Computed values

crystal, symmetry, case, method, remark, result, expt.
Ge6Si5C3, Cm, -, PET-OMAD-S (machine-learned potential), -, shear modulus (Hill average) 62.86 GPa; Young's modulus (Hill average) 157.9 GPa; Poisson's ratio (Hill average) 0.256; Vickers hardness (empirical estimate) 9.492 GPa; longitudinal speed of sound in a polycrystal 6.596 km/s; transverse speed of sound in a polycrystal 3.777 km/s, -
Ag2AsOF5, Imm2, +1% (001) biaxial strain, HSE, -, longest distance from F to its first shell of neighbours 1.813 Å; strain normal to the (001) plane -0.929 %, -
Ca2Sr2Sb2S, I4/mmm, -, HSE, -, calculated smallest direct gap 1.706 eV, -
VPt2Al4, R-3m, +1% uniaxial strain along [1-100], PBEsol+DMFT, not the ground state, largest lasting moment of a d shell in the paramagnet 2.493 μB; largest instantaneous moment of a d shell 2.908 μB, -
B2 PbSe, -, P = 6 GPa, SevenNet-l3i5 (machine-learned potential), -, volume 24.6 Å³/atom, PbSe (Fm-3m) at ambient pressure: volume = 28.71 Å³/atom (diffraction)
MnPtNi2, P4/mmm, -, r²SCAN, -, lowest optical phonon at the zone centre (negative if imaginary) 157.6 cm⁻¹, -
Sr2ZnO2Cl2, C2/m, -, rev-vdW-DF2, doubtful, hole mass (harmonic mean over directions) 2.328 m_e, -
KMnF2Cl2, P4/mmm, -, HSE, -, largest spin moment on one atom 3.981 μB, -
BaPbZr2O6, Amm2, -, GGA-PBEsol, doubtful, electron effective mass 0.67 m_e, -
Cu2Pd5Mg, I4/mmm, -, HISS, -, calculated band gap 0.00 eV, -
C3H9ClSn, P21/m, -, HSE06+D3, -, calculated band gap 6.05 eV, -
PbSi4O9, C2, -, MACE-MPA-0 (machine-learned potential), -, bulk modulus 137 GPa, -